| formula | space group | system | theory | remark | result | measured |
|---|---|---|---|---|---|---|
| Zr2MoN3 | C2/m | (100) surface, 5.7 Å film | HSE06 hybrid DFT | - | N(E) within ~0.2 eV of E_F 0.203 states/eV per atom | - |
| In5Sn2Bi4 (100) | P2/m, No. 10 | 8.3 Å thick | DFT (PBEsol) | - | average nearest-neighbor distance 3.064 Å; film thickness t from the outermost nuclear positions 6.394 Å; shortest interatomic distance 2.885 Å | - |
| HfCrCo | Amm2, No. 38 | - | r2SCAN meta-GGA | - | N(E) within ~0.4 eV of E_F 1.017 states/eV per atom | - |
| CuBiO3 | - | (001) slab, film thickness ~13 Å, plane indexed on the ordered lattice, Sb replacing the outermost Bi atoms | HSEsol+SOC | - | VBM depth below vacuum 6.94 eV | - |
| CaSn2S5 | Pmmn | sheet, 1 layer | optB88-vdW | doubtful | hole conductivity effective mass (directional harmonic mean) 0.679 m_0 | - |
| HgAt2 | P42/nmc, No. 137 | In-for-Hg substitution (InHg), substituted fraction x = 1/8 | PET-MAD-S 1.6+D3(BJ) (machine-learned potential) | - | ΔE_sub -0.35 eV | - |
| tetragonal STO | I4/mcm, No. 140 | Ir-for-Sr substitution (IrSr), substituted fraction x = 1/8 | r2SCAN meta-GGA | - | theoretical largest energy gap near the Fermi level 1.239 eV; theoretical energy of the lowest unoccupied state relative to the highest occupied state 1.239 eV | undoped SrTiO3 (perovskite, I4/mcm): band gap = 3.22 eV (single crystal, 8 K, photoluminescence) |
| Ti3C2O | C2/m, No. 12 | - | DFT (PBEsol) | - | N(E) within ~0.4 eV of E_F 0.340 states/eV per atom | - |
| CsCl-type TiZn | - | - | r2SCAN meta-GGA | - | unit-cell parameter a 3.124 Å | a = 3.146 Å (B2 (CsCl type)) |
| YRh2Zn3 | P6/mmm, No. 191 | Al-for-Zn substitution (AlZn), substituted fraction x = 1/18 | N12 | - | ΔE_sub -0.78 eV | - |
| clinopyroxene SrCoGe2O6 (001) | - | 7.9 Å thick | r2SCAN meta-GGA | doubtful: the result may have an error that comes from the set-up or the analysis | max. atomic spin moment m_s 2.628 μ_B | - |
| Ba3SrPt4Te4 | C2/m, No. 12 | - | HSE06 hybrid DFT | - | average volume per atom 28.3 A^3/atom | - |
| MgScPd6 | P4/mmm, No. 123 | neutral Pd monovacancy (VPd) (next to 8 Pd and 4 Sc), 32-atom cell, chemical potentials of the pure elements | SCAN | doubtful: it includes the strain energy of another functional's geometry | E_form 1.65 eV | - |
| ScAl2B3N6 | Cm, No. 8 | O-for-N substitution (ON) (site 3 of 6), dopant: O, 16.7% | HSE06 hybrid DFT | - | theoretical largest energy gap near the Fermi level 1.816 eV; theoretical energy of the lowest unoccupied state relative to the highest occupied state 0.000 eV | - |
| Ba3CaTa2O9 | P-3m1 | W substituting for Ta, 1 in 6 | r2SCAN+rVV10 | - | ΔE_sub 3.58 eV | - |
| silver gallium telluride | R3m, No. 160 | - | DFT (PBEsol) | doubtful: the average over energy may be far from the value at the Fermi level itself, and can even change the other way | N(E) within ~0.4 eV of E_F 0.270 states/eV per atom | - |
| wurtzite gallium(III) phosphide | P63mc, No. 186 | Rh-for-Ga substitution (RhGa), substituted fraction x = 1/18 | DFT (PBEsol) | - | ΔE_sub 1.52 eV | - |
| NbMo2 | P-3m1, No. 164 | - | DFT-LDA | doubtful: it includes the strain energy of another functional's geometry | heat of formation -0.08 eV atom⁻¹ | - |
| Sc5Se4S (100) | I4/m, No. 87 | 8.5 Å thick | r2SCAN meta-GGA | - | γ_surf 0.80 J m⁻² | - |
| 1T-HfS2 | P-3m1 | Au substituting for Hf, 1 in 9 | DFT-LDA | - | cell spin magnetic moment 0.965 μ_B; max. atomic spin moment m_s 0.185 μ_B | - |
| HgZnS2 (010) | Pmc21, No. 26 | 13.8 Å thick | TASK | - | theoretical bandgap 2.01 eV | - |
| InAl8 | I4/mmm, No. 139 | - | DFT (PBEsol) | doubtful | N(E) within ~0.4 eV of E_F 0.441 states/eV per atom | - |
| VMo4 (001) | C2/m, No. 12 | 8.0 Å thick | WC | - | N(E) within ~0.2 eV of E_F 0.843 states/eV per atom | - |
| CaZnAsCl | - | Te-for-Cl substitution (TeCl) in a sheet, substituted fraction x = 1/8 | DFT-LDA | doubtful | cell spin magnetic moment 0.000 μ_B; max. atomic spin moment m_s 0.000 μ_B | - |